Computed values

compound & space group & case & theory & remark & result & experiment \\
\hline
Ge$_2$SiN$_4$ & Pm & - & GGA-PBEsol & - & average distance d$_{avg}$ from Si to the 4 nearest atoms 1.755 Å & - \\
MnCoPtNi(110) & Pmm2 & 4.3 Å thick layer & GGA-PBEsol & - & surface energy per unit area 2.08 J/m^2 & - \\
W$_4$S$_7$Se & P3m1 & I$_{S}$ (site 1 of 7), 1 out of 28 & PBE+D3(BJ) & - & substitutional energy 2.37 eV & - \\
Al$_2$Bi$_2$Te$_3$ & R$\bar{3}$m & Se$_{Te}$ (3-fold site), 1 out of 12 & LDA & - & average DOS within approximately ±0.4 eV of the Fermi level 0.268 states/eV per atom & - \\
Rh2Co4Ni & Imm2 & (100) surface, 5.2 Å film & GGA-PBE & - & net magnetization 1.39 μ_B/atom & - \\
corundum-type In2O3 & R-3c & (0001) surface, 14.8 Å film & GGA-PBE & - & average nearest-neighbour interatomic distance 2.118 Å; vertical distance between the film's topmost and bottommost nuclei 12.56 Å; shortest interatomic distance 2.009 Å & - \\
BaFe2PAs & I4mm & Cs substituting for Ba, 1 in 5 & PET-OMAD-S (machine-learned potential) & - & substitutional energy 1.80 eV & - \\
InAlSe2Te & Cm & - & PBE+D3(BJ) & - & heat of formation -0.48 eV atom⁻¹ & - \\
PtPdSe2S2 & P21/c & (010) surface, 5.6 Å film & r²SCAN & doubtful: it includes the strain energy of another functional's geometry & surface energy per unit area 0.87 J/m^2 & - \\
Ba$_4$F$_4$I$_3$Cl & I4mm & - & GGA-PBE & - & mean atomic volume 28.3 A^3/atom & - \\
W$_3$MoSi$_8$ & P2/m & v$_{W}^{×}$ (site 2 of 2), supercell size: 24 atoms & GGA-PBE & - & average outward displacement of the defect's nearest neighbors -0.060 Å; largest displacement magnitude among host-lattice atoms 0.083 Å & - \\
ZrTiTe$_4$ & - & nanosheet & GGA-PBEsol & - & WF 4.94 eV & - \\
BaPtSi$_3$(100) & I4mm & 8.8 Å thick layer & LDA & doubtful & average DOS within approximately ±0.2 eV of the Fermi level 0.388 states/eV per atom & - \\
Al$_2$SeS & P$\bar{6}$m2 & Fe$_{Al}$ (next to 1 Al and 3 S), 1 out of 16 & HSE & doubtful & computed maximum gap around the Fermi energy 1.022 eV & - \\
KAgNa$_2$Ti$_2$O$_6$ & C2 & - & AM05 & - & mean atomic volume 14.1 A^3/atom & - \\
wurtzite CuCl & P63mc & (10-10) surface, 9.9 Å film & PET-MAD-S 1.6 (machine-learned potential) & - & surface energy per unit area -0.04 J/m^2 & - \\
In4Bi3P & I4mm & - & GGA-PBEsol & - & heat of formation 0.06 eV atom⁻¹ & - \\
Nb3Br8 & R-3m & - & HSE & - & computed minimum direct band gap 0.165 eV & optical gap 0.37 eV (layer-dimerized low-temperature phase, single crystal, FTIR transmission spectroscopy) \\
Ti$_4$Al$_2$CN(10$\bar{1}$0) & P$\bar{3}$m1 & 10.5 Å thick layer & GGA-PBE & - & surface energy per unit area 2.55 J/m^2 & - \\
InAlN$_2$ & Pm & - & GGA-PBEsol & doubtful: it includes the strain energy of another functional's geometry & heat of formation -0.64 eV atom⁻¹ & - \\
HfZrO$_4$(010) & P2$_1$/m & 5.4 Å thick layer & HSE06@PBE & - & ionization potential 6.71 eV & - \\
GeSiO4 & P21/c & (001) surface, 9.4 Å film & HSE06@PBE & - & ionization potential 8.54 eV & - \\
Li$_3$GaAl$_2$O$_6$ & C2/m & v$_{O}^{×}$ (next to 1 Al, 2 Ga and 3 Li), vs. pure elements, 36 atoms/cell & GGA-PBE & doubtful: it includes the strain energy of another functional's geometry & formation energy E$_f$ 5.08 eV & - \\
As$_2$Se$_3$ & C2/m & nanosheet, 3-layer & PBE+D3(BJ) & - & ionization potential 5.12 eV & - \\